Computed values

## tetragonal LiOH (lithium hydroxide) [I4₁/acd, #142]
r²SCAN results
bulk modulus: 52 GPa
shear modulus G: 33 GPa
modulus of elasticity in tension: 81 GPa
expt.: LiOH (P4/nmm): bulk modulus = 11.4 GPa (neutron powder diffraction)